DFT results

Crystal; Space group; Case; Functional; Remark; Result; experimental value
ordered TiSi0.5Ge0.5; Pmmm; +1.5% biaxial (001) strain at constant perpendicular cell length; DFT (PBEsol); doubtful; E_strained − E_unstrained 6.076 meV/atom; -
NaGe (sodium monogermanide); I4_1/acd; -; DFT (PBE); -; cell volume per atom 33.2 Å3/atom; -
ordered Hf0.25Zr0.75S2; Pmm2; -; DFT (PBE); -; calculated minimum direct band gap 0.913 eV; -
Ba1 O6 Sr1 Zr2; P4/mmm; -; DFT (PBE); doubtful: it includes the strain energy of another functional's geometry; ΔE_f -3.24 eV atom⁻¹; -
Ge3Si2; R3m; -; GFN1-xTB (tight binding); -; cell volume per atom 23.3 Å3/atom; -
Ga2AlBN4; Cm; at 3 GPa; rVV10; -; "a 13.47 Å; b 2.949 Å; unit cell dimension c 5.253 Å; volumetric mass density 4.031 g/cm^3; ⟨d_NN⟩ 1.686 Å; min. N–1NN distance 1.430 Å"; -
Cr1 Cu1 K4 S4; I222; +2% (001) biaxial strain; PW91; -; "D(E) averaged from about 0.2 eV below to about 0.2 eV above E_F 0.523 states/eV per atom; spin polarisation near the Fermi level 100 %; highest spin moment of any atom 2.746 μB"; -
WSnTe4; P-6m2; -; DFT-LDA; doubtful: it includes the strain energy of another functional's geometry; ΔE_f 0.05 eV atom⁻¹; -
Hf2 O8 Ti1 V1; C2/m; -; PET-OMat-S (machine-learned potential); without LO-TO splitting; ω_max(Γ) 770 1/cm; -
ZnGeN2; P3m1; -; revPBE; -; ΔE_f 0.00 eV atom⁻¹; -
Li3FeN2 (lithium nitridoferrate(III)); Ibam; -2.4% axial strain in the [010] direction; DFT (PBEsol); -; calculated energy gap 0.00 eV; -
wurtzite GaN; P63mc; -2% uniaxial strain along [0001]; Stillinger-Weber (force field); -; "E_strained − E_unstrained 4.404 meV/atom; tension-positive uniaxial stress -6.080 GPa"; -
MoTe2 (molybdenum(IV) telluride); -; two-dimensional (2D) nanosheet, biaxially strained in plane by -0.8%; DFT (PBE); -; electron work function 4.38 eV; -
zinc-blende aluminum monophosphide; F-43m; +1.2% axial strain in the [110] direction; PET-OMat-S+D3(BJ) (machine-learned potential); without LO-TO splitting; ω_max(Γ) 441 1/cm; unstrained AlP (F-43m): zone-centre TO phonon = 54.6 meV (300 K)
ordered InSb0.75P0.25; P-43m; -; MACE-MPA-0 (machine-learned potential); -; "polycrystalline shear modulus in the Voigt-Reuss-Hill approximation 17.89 GPa; isotropic Young's modulus in the Voigt–Reuss–Hill (VRH) scheme 47.28 GPa; c11 57.99 GPa; c12 37.27 GPa; c44 25.79 GPa; Poisson's ratio (Voigt–Reuss–Hill average) 0.322"; -
PdAuSn8; C222; -; MACE-MPA-0 (machine-learned potential); -; K_0 52 GPa; -
S4 Se4 Sn3 Zr1; P3m1; +2.4% (0001) biaxial strain; optB86b-vdW; -; effective mass of electrons 0.51 mₑ; -
Co1 Fe4 Ni2; R-3m; -; SCAN; -; total magnetic moment per atom 2.14 μB/atom; -
As1 Bi1 Ni2 O6; Cmcm; -; PBE+U; -; cell volume per atom 13.3 Å3/atom; -
Bi7 Sb1; R3m; +2% strain along the [0001] axis, no transverse cell relaxation; BLYP; doubtful: it relaxed to a cell whose proportions differ from the given one's by over 8%; "E_strained − E_unstrained 0.607 meV/atom; tension-positive uniaxial stress 0.204 GPa"; -
ordered Mg0.5Zn0.5O; R-3m; -2.4% (0001) biaxial strain; optB88-vdW; -; cell volume per atom 9.5 Å3/atom; -
Hf2 Nb1 Si4 Ta1; Pmmm; -; DFT (PBE); doubtful: it includes the strain energy of another functional's geometry; ΔE_f -0.35 eV atom⁻¹; -
B2 Fe1 Pt3; Fmm2; -; SevenNet-l3i5 (machine-learned potential); "doubtful: it relaxed to a cell whose proportions differ from the given one's by over 8%; without LO-TO splitting"; ω_max(Γ) 462 1/cm; -
TiO2-II; Pbcn; -; rigid-ion Morse (force field); -; K_0 221 GPa; bulk modulus = 206 GPa (quasi-hydrostatic compression in a laser-heated diamond anvil cell)
ordered Sn0.5Si0.5O2; P2_1; -; DFT (PBEsol); -; calculated energy gap 2.90 eV; -
ordered WSe1.5Te0.5; Pmn2_1; -; DFT-LDA; doubtful; reciprocal of the direction-averaged inverse hole effective mass 0.946 mₑ; -
Al3 As2 P1; I-4m2; -; DFT-LDA; -; "c13 60.61 GPa; c33 117.4 GPa; c44 55.64 GPa; Poisson's ratio (Voigt–Reuss–Hill average) 0.273; calculated Vickers hardness (empirical relation) 6.466 GPa; longitudinal sound speed in the polycrystalline material 6.403 km s⁻¹"; -
tetragonal AgI; P4/nmm; -; PBE+D3; -; calculated minimum direct band gap 1.320 eV; AgI (wurtzite, P63mc): band gap = 2.8 eV (300 K)
Ge2 Mg1 O3; P4mm; -; HSE06@PBE; -; calculated minimum direct band gap 2.399 eV; -
O6 Sn1 Sr1 Ti2; Amm2; -; DFT (PBEsol); -; ΔE_f -2.82 eV atom⁻¹; -
P2 S3 Sc2 Se1 Te2; -; two-dimensional (2D) nanosheet; HSE06 hybrid DFT; doubtful; EA 5.09 eV; -
CaF2; Pmc21; +1.12% shear strain between [100] and [010]; HSE06@PBE; -; calculated minimum direct band gap 8.961 eV; unstrained CaF2 (fluorite, Fm-3m): smallest direct gap = 11.7 eV (single crystal, Γ15-Γ1 interband transition, above exciton peak, reflection spectra)